Simulation summary

When KPdF₄ (space group P2₁/c) is calculated with r2SCAN, the average volume per atom is 14.9 A^3/atom.
When Rb₃CuC₄ (space group I4/mmm) is calculated with r2SCAN, the average volume per atom is 29.6 A^3/atom.
We ran r²SCAN+rVV10 on PbReO₄Cl (space group Pmn2₁) and found that its average volume per atom is 16.6 A^3/atom. In the lab, it shows a volume of 17.10 Å³/atom (173 K, diffraction).
We ran r2SCAN on barium aluminate (BaAl₂O₄) (space group R3) and found that its average volume per atom is 15.9 A^3/atom. Experimentally, BaAl2O4 (P6322) has a volume of 14.82 Å³/atom (diffraction).
We ran r²SCAN+U on CoVO₃F (space group P2₁/m) and found that its average volume per atom is 12.2 A^3/atom.
We ran r²SCAN+rVV10 on Cr₃VCl₂F₆ (space group C2/m) and found that its average volume per atom is 15.8 A^3/atom.
We ran r²SCAN+rVV10 on CoMnS2 (space group P3m1) and found that its average volume per atom is 19.3 A^3/atom.
We ran r²SCAN+U on Ba2CoMnO6 (space group C2/m) and found that its average volume per atom is 13.5 A^3/atom.
When LiBa₄HgTlF (space group Imm2) (spin-restricted) is calculated with r2SCAN, the average volume per atom is 36.9 A^3/atom.
When Sc₈HfP (space group P6₃/mmc) is calculated with r2SCAN, the average volume per atom is 23.9 A^3/atom.
We ran r²SCAN+rVV10 on Np₂Se₅ (space group P4₂/nmc) and found that its average volume per atom is 23.1 A^3/atom. In experiments on it, the volume is 22.57 Å³/atom (100 K, diffraction).
When Ba₂Mn₃O₈ (space group C2/m) is calculated with r2SCAN, the average volume per atom is 13.5 A^3/atom.
When La₃Y₂Sb₃As (space group P6₃/mcm) is calculated with r2SCAN, the average volume per atom is 29.6 A^3/atom.
We ran r²SCAN+rVV10 on UNSe (space group P4/nmm) and found that its average volume per atom is 17.1 A^3/atom.
We ran r²SCAN+U on Mn₇O₆Cl₂ (space group P2) and found that its average volume per atom is 15.8 A^3/atom.
When Ti₂Ni₂Be₁₅ (space group R3̄m) is calculated with r2SCAN, the average volume per atom is 9.0 A^3/atom.
We ran r²SCAN+D4 on PtGaI₅Cl₂ (space group P1̄) and found that its average volume per atom is 35.2 A^3/atom.
When Ni2V4O13 (space group P-1) is calculated with r²SCAN+U, the average volume per atom is 13.7 A^3/atom.
We ran r²SCAN+D4 on Bi₂TeS₂ (space group R3m) and found that its average volume per atom is 29.0 A^3/atom.
We ran HSE06 on Li₄Cr₃MoO₈ (space group C2) and found that its average volume per atom is 8.9 A^3/atom.
We ran r²SCAN+U on Mn₂VF₆ (space group R3) and found that its average volume per atom is 13.8 A^3/atom.
We ran r2SCAN on MoMnB₂ (space group Pmc2₁) and found that its average volume per atom is 9.6 A^3/atom.
When Cu₂Al₃AsSe₄ (space group P4̄m2) is calculated with r2SCAN, the average volume per atom is 21.8 A^3/atom.
We ran r2SCAN on Mo3O8 (space group Cmmm) and found that its average volume per atom is 13.3 A^3/atom.